With AM05, we obtain for face-centered cubic Zr a D(E) averaged from about 0.2 eV below to about 0.2 eV above E_F of 1.512 states/eV per atom and an average band velocity magnitude at E_F of 4.805 10⁵ m/s.
Calculations on rock-salt ZnO in #225 with PBE+D3(BJ) yield a static dielectric constant of 26. In the lab, ZnO (P63mc) shows a static permittivity of 8.75.
Calculations on zinc-blende ZnSe (ε = +2.4% along [110], all other strain components zero) with DFT (PBEsol) yield a mean nearest-neighbour (NN) spacing of 2.454 Å, a d_min(Se–first shell) of 2.454 Å and a d_max from Se to its first coordination shell of 2.468 Å.
Calculations on InGa3Se2S2 in #156 (ε = +2% along [11-20], all other strain components zero) with DFT-LDA yield a hole conductivity effective mass (directional harmonic mean) of 0.207 m0.
With DFT-LDA, we obtain for CsTlSnF6 in #156 (remark: doubtful: it relaxed to a cell whose proportions differ from the given one's by over 8%) an enthalpy of formation of -2.6 eV atom⁻¹.
Calculations on MgZnCu in #74 (uniaxial [100] strain of +1.2%) with DFT (PBE) (remark: doubtful) yield an energy relative to the unstrained structure of 0.987 meV atom⁻¹.
Calculations on Al2SbAs in P-4m2 (on the lattice of Ga2SbAs) with r2SCAN meta-GGA yield an elastic stiffness constant C33 of 102.6 GPa, an elastic stiffness constant C44 of 48.58 GPa, a Hill-averaged Poisson ratio of 0.265, a v_L (polycrystal) of 5.427 km/s, a polycrystalline shear wave velocity of 3.069 km/s and a Debye temperature (elastic) of 344.1 K.
Calculations on Sr2AlNbO6 in P4/mmm with DFT (PBEsol) yield a bulk modulus B_0 of 177 GPa.
With GFN1-xTB (tight binding), we obtain for Al2PAs in #9 an isotropic shear modulus μ (Hill approximation) of 33.59 GPa, a polycrystalline Young's modulus (Hill) of 86.70 GPa, a highest phonon frequency at q = 0 for the cell used in the calculation of 401.2 cm^-1 and a total energy with respect to the Cm-ordered phase of 0.006 meV atom⁻¹.
With MACE-MPA-0 (machine-learned potential), we obtain for Be3HgO4 in #121 a bulk modulus B_0 of 152 GPa.
With DFT (PBEsol), we obtain for Ca2ZnO2Cl2 in #139 a theoretical density of 3.671 g/cm3, a mean nearest-neighbour (NN) spacing of 2.314 Å, a lattice constant a of 3.950 Å, a length of lattice vector c of 14.40 Å and an average distance from the Zn site to its 4 nearest neighbors of 1.975 Å.
Calculations on SrBa2F6 in #164 (applied [0001]–[11-20] shear of +1.12%) with DFT (PBEsol) yield a mean nearest-neighbour (NN) spacing of 2.557 Å, a d_min(F–first shell) of 2.464 Å and a d_max from F to its first coordination shell of 3.091 Å.
With DFT (PBEsol), we obtain for C54 TiSi2 a V/N of 14 Å3/atom. Measurements on it find a volume of 14.14 Å³/atom (diffraction).
With DFT (PBEsol), we obtain for Bi2O2Se in I4/mmm (at 3 GPa) a hole conductivity effective mass (directional harmonic mean) of 0.477 m0. Experimentally, Bi2O2Se (I4/mmm) at ambient pressure has a hole mass of 2.41 m_e (single crystal, longitudinal, ARPES).
Calculations on SiAl2 in P-3m1 (on the lattice of GaAl2) with SevenNet-l3i5 (machine-learned potential) (remark: doubtful: it relaxed to a cell whose proportions differ from the given one's by over 8%; without LO-TO splitting) yield a maximum zone-center phonon frequency (no LO-TO splitting) of 224 cm^-1.
With DFT (PBEsol), we obtain for an isolated sheet of InS a valence band maximum below the vacuum level of 6.4 eV.
With DFT (PBEsol), we obtain for rutile (TiO2) (uniaxial [100] strain of +1%) an energy relative to the unstrained structure of 0.368 meV atom⁻¹ and a longitudinal stress in uniaxial tension (+) or compression (−) of 1.334 GPa.
Calculations on marshite (CuI) with r2SCAN meta-GGA yield a V/N of 27 Å3/atom. As measured, it has a volume of 29.08 Å³/atom (diffraction).
Calculations on Cs2RbBiF6 in #225 with DFT (PBE) yield a V/N of 25 Å3/atom. When Cs2RbBiF6 (Fm-3m) is measured, the volume is 22.96 Å³/atom (diffraction).
With Stillinger-Weber (force field), we obtain for Hg3Cd3SeTe5 in #156 (remark: without LO-TO splitting) a maximum zone-center phonon frequency (no LO-TO splitting) of 233 cm^-1.
With DFT (PBE), we obtain for NaCl-type LiI a V/N of 27 Å3/atom. As measured, it has a volume of 27.00 Å³/atom (diffraction).
Calculations on α-Al2O3 in #167 (-1.2% biaxial strain parallel to (0001)) with SevenNet-0 (machine-learned potential) yield an energy relative to the unstrained structure of 4.294 meV atom⁻¹ and an average in-plane normal stress (+ tensile, − compressive) of -6.659 GPa.
Calculations on Mn2NiGaAl4 in Pmmm with r2SCAN meta-GGA yield a net magnetic moment μ of 0.7 μB/atom.
Calculations on Zr4CrC2N3 in I4/mmm with SevenNet-0 (machine-learned potential) yield an enthalpy of formation of -1.1 eV atom⁻¹.
Calculations on Sn2C5Si in #160 with PW91 yield a V/N of 13 Å3/atom.
Calculations on NaLaFeTaO6 in #216 with PBEsol+U yield a largest on-site spin moment of 4.301 μ_B.
Calculations on hunchunite (Au2Pb) with r2SCAN meta-GGA yield a V/N of 22 Å3/atom. When it is measured, the volume is 20.75 Å³/atom (diffraction).
Calculations on Pd5InSn in #160 with PET-MAD-S 1.6 (machine-learned potential) (remark: without LO-TO splitting) yield a maximum zone-center phonon frequency (no LO-TO splitting) of 200 cm^-1.
Calculations on a sheet of WMoS4 (+3.2% uniaxial strain along a shortest lattice vector, other dimensions held) with revPBE yield an EA of 4.4 eV.
With DFT (PBE), we obtain for VNb2TaS8 in #65 a V/N of 20 Å3/atom.
Calculations on AsTaF8 in Cmmm with PET-MAD-S 1.6+D3(BJ) (machine-learned potential) yield a V/N of 14 Å3/atom.
Calculations on Ag2Cu3PdSn2 in #6 with DFT-LDA yield a D(E) averaged from about 0.2 eV below to about 0.2 eV above E_F of 0.286 states/eV per atom.